First-principles data

AsO₅Sb [C2/c, no. 15] / r²SCAN+rVV10 / cell volume per atom: 13.2 Å³/atom; vs experiment: AsO5Sb (P212121): volume = 14.04 Å³/atom (diffraction)
Ba₂Pd₃Y [Cmcm, no. 63] / r²SCAN / heat of formation: -0.66 eV atom⁻¹
La4Sn2NF [Pmn21] / r²SCAN / incompressibility: 41 GPa
Ga₆Sb₅Se₆ [P2, no. 3] / r²SCAN+D4 / density ρ: 4.95 g cm⁻³ / formation energy with respect to competing phases: 43 meV/atom
η-Fe₅Si₃, (101̄2)-oriented surface / r²SCAN / surface energy per unit area: 1.80 J/m²
AsBBaO₅ [P3₂21, no. 154] / r²SCAN / density ρ: 4.56 g cm⁻³ / formation energy with respect to competing phases: -17 meV/atom / cohesive energy: 5.52 eV atom⁻¹
Lu2InSi2 [P4/mbm], compare: mixture / PBEsol against the same mixture / PBEsol decomposition energy ΔE_decomp (compound minus competing-phase mixture): 31 meV/atom
AlCaO₆SiY [Pc, no. 7] / r²SCAN / calculated energy gap: 5.88 eV
CuKO₂ [Cmcm, no. 63] / r²SCAN+U / density ρ: 3.24 g cm⁻³ / formation energy with respect to competing phases: -39 meV/atom
Cl₂₄Li₆NaPb₈ [P1̄, no. 2] / HSEsol / calculated SOC-corrected band gap: 2.07 eV / density ρ: 4.26 g cm⁻³ / formation energy with respect to competing phases: 48 meV/atom
LaInS2 [R-3m] / HSE / magnetic moment: 0.00 Bohr magnetons per atom
EuLaN₃ [Cmcm, no. 63] / r²SCAN / E(lowest non-FM order) − E(FM): 8 meV per magnetic atom
Bi₂MgS₄ [Fd3̄m, no. 227], (1 0 0)-oriented surface / r²SCAN / surface energy per unit area: 0.36 J/m²
BeS₂Zn [Pmc2₁, no. 26] / HSE06 with spin-orbit coupling where it matters, at 300 K / HSE06 density-of-states hole mass m_dh: 0.91 m₀
Cd₃Pd₂ [P2/m, no. 10] / r²SCAN+rVV10 / magnetic moment: 0.00 Bohr magnetons per atom
CsCuTe₂Zn [I4̄m2, no. 119] / HSE / calculated minimum direct band gap: 1.76 eV / calculated SOC-corrected band gap: 1.52 eV